Simulation summary

According to r2SCAN, the (112) surface of WCoP in Pnma (no spin) has a surface energy γ of 1.96 J/m².

At the r2SCAN level, Ba5Ta2O9(O2) in Cmcm shows a volume of 16.2 Å³/atom.

As measured, Cu3PSe4 (Pmn21) has a band gap of 1.35 eV (optical band gap). At the HSE06 level, Cu$_3$PSe$_4$ in I$\bar{4}$2m, no. 121 shows a calculated E$_g$ (direct) of 1.00 eV and a calculated band gap with SOC of 0.88 eV.

According to r²SCAN+U, Ti$_3$Nb$_2$O$_{10}$ in P4$_2$/mnm, no. 136 has a calculated E$_g$ (direct) of 0.81 eV.

At the r2SCAN level, Cr$_2$NbO$_3$ in P4/mmm, no. 123 shows a modulus of rigidity (G) of 115 GPa and an elastic modulus of 293 GPa.

According to r2SCAN, TaNiTe$_2$ in Pmna, no. 53 has a modulus of rigidity (G) of 16 GPa and an elastic modulus of 41 GPa.

At the r2SCAN level, Sc$_5$As$_4$Se in Immm, no. 71 shows an incompressibility of 91 GPa.

At the r2SCAN level, MnAl$_2$GeN$_4$ in Pmn2$_1$, no. 31 shows a formation energy per atom of -0.99 eV/atom.